Crystal	Symmetry	Functional	Remark	ΔH_f [eV/atom]	experiment
La2Sb	I4/mmm	DFT-PBEsol	-	-0.93	formation enthalpy = -293.8 kJ/mol (300 K, direct-reaction isoperibol calorimetry)
ZrGe2	P6222	TPSS	doubtful: it includes the strain energy of another functional's geometry	-0.63	-